When the zirconium cobalt nickel silicide ZrCoNiSi2 [I-4m2] (-2% uniaxial strain along [001]) is calculated with LDA, the magnetic moment per atom is 0.1 μB per atom.
When Mg2ZnCu2O5 [Imm2] is calculated with r2SCAN, the magnetic moment per atom is 0.2 μB per atom.
When Sr2Mn2OTe2F2 [I4/mmm] (-1.5% uniaxial strain along [110], other dimensions held) is calculated with r2SCAN+rVV10, the magnetic moment per atom is 0.0 μB per atom.
When Hf2Cu3Ga [R-3m] is calculated with PBEsol, the magnetic moment per atom is 0.2 μB per atom.
We ran BLYP on the titanium silver fluoride TiAgF6 [P-1] (+1.5% biaxial strain in the (001) plane, other dimensions held) and found that its magnetic moment per atom is 0.1 μB per atom.
When cubic Mn2FeGa (-3% biaxial strain in the (001) plane) is calculated with HSE12, the magnetic moment per atom is 2.9 μB per atom. When unstrained Mn2FeGa (tetragonal Heusler (D0_22-type), I4/mmm) is measured, the saturation moment per atom is 0.1775 μB (5 K, magnetometry).
When Cu2SiO4 [I-42d] (-0.8% biaxial strain in the (001) plane) is calculated with WC, the magnetic moment per atom is 0.2 μB per atom.
We ran r2SCAN on VRhSb [F-43m] (at 7.5 GPa) and found that its magnetic moment per atom is 0.3 μB per atom.